Computed values

1. GeSe (P63mc): HSE06 calculated bandgap 1.05 eV [expt.: GeSe (orthorhombic, Pnma): band gap 1.16 eV]
2. Al4SSe3 (P3m1), -0.8% (0001) biaxial strain: GW (G₀W₀@PBE) calculated bandgap 2.17 eV
3. Al3GaO6 (Cm), +1% (100) biaxial strain: LDA calculated bandgap 3.38 eV [expt.: Al3GaO6 (alloy, R-3c): band gap 7.88 eV (film, XPS energy-loss onset)]
4. α-Ga4GeO8: PBE calculated bandgap 2.33 eV